Calculated properties

| Crystal | Space group | Case | Method | Remark | Result | observed |
|---|---|---|---|---|---|---|
| As1 In4 N1 P2 | P-4m2 | Pmm2 order with 57% unlike pairs | PET-OMat-S (machine-learned potential) | doubtful: a label or description may not fit the structure that was computed | energy relative to the Pmm2 ordering with 29% unlike pairs -1.657 meV atom⁻¹ | - |
| Cr1 Ir6 Nb1 | P4/mmm | - | DFT-r2SCAN | - | DOS near EF (about ±0.2 eV) 0.631 states/eV per atom; spin polarization near EF 35.66 %; highest spin magnetic moment among all atomic sites 2.564 μ_B | - |
| MgAl2Se4 | P-42m | P222 order | DFT-PBEsol | - | calculated band gap 2.03 eV | - |
| C15 LaAl2 | - | - | AM05 | - | DOS near EF (about ±0.2 eV) 0.638 states/eV per atom | - |
| C1 N3 Nb4 Ru4 | P-1 | - | DFT-r2SCAN | - | ρ_calc 9.539 g/cc; mean nearest-neighbor separation 2.085 Å; a-axis length 6.078 Å; unit cell dimension b 6.078 Å; cell parameter along the c axis 8.387 Å | - |
| C4H12Si | Pnma | at 8 GPa | non-SCC DFTB+LJ (tight binding) | doubtful | direction-averaged hole mass mh (harmonic mean) 5.835 m₀ | - |
| Cs3 O4 V1 | Imm2 | - | PET-MAD-S 1.6+D3(BJ) (machine-learned potential) | - | B0 27 GPa | - |
| Gd3 In5 O12 | Ia-3d | - | PET-OMat-S (machine-learned potential) | - | B0 122 GPa | - |
| C26H18N4Ni | Cmc21 | at 3 GPa | r2SCAN+rVV10 | - | direction-averaged hole mass mh (harmonic mean) 2.229 m₀ | - |
| Cs3 Nb1 O2 S2 | Imm2 | - | DFT-PBEsol | - | E_f -1.76 eV per atom | - |
| C12H11Cl3CoN6 | P-1 | - | SCAN0 | - | net spin moment 0.09 μB per atom | - |
| A15 V3Ir | Pm-3n | - | PET-OMat-S (machine-learned potential) | - | average volume per atom 13.7 Å3/atom | volume 13.70 Å³/atom (diffraction) |
| LaMoSbO6 | P312 | - | vdW-DF-cx | - | average electron effective mass 1.31 m₀ | - |
| Fe2PdAl2B2 | Cmmm | -0.8% biaxial strain in the (001) plane | DFT-PBEsol | - | average volume per atom 10.3 Å3/atom | - |
| ordered Cu2PbSe0.5S0.5Te2 | Cm | - | DFT-r2SCAN | - | ρ_calc 6.511 g/cc; mean nearest-neighbor separation 2.467 Å; a-axis length 7.312 Å; unit cell dimension b 12.94 Å; cell parameter along the c axis 7.311 Å; conventional unit-cell parameter β 108.0 ° | - |
| double perovskite LiLa2RuO6 | - | -2% uniaxial strain along [100] | DFT-PBEsol | - | highest spin magnetic moment among all atomic sites 1.854 μ_B; strain energy per atom 2.033 meV atom⁻¹; uniaxial stress σ (positive in tension) -2.566 GPa | unstrained LiLa2RuO6 (P21/c): ordered moment 2.2 μB (powder, for Ru, neutron diffraction) |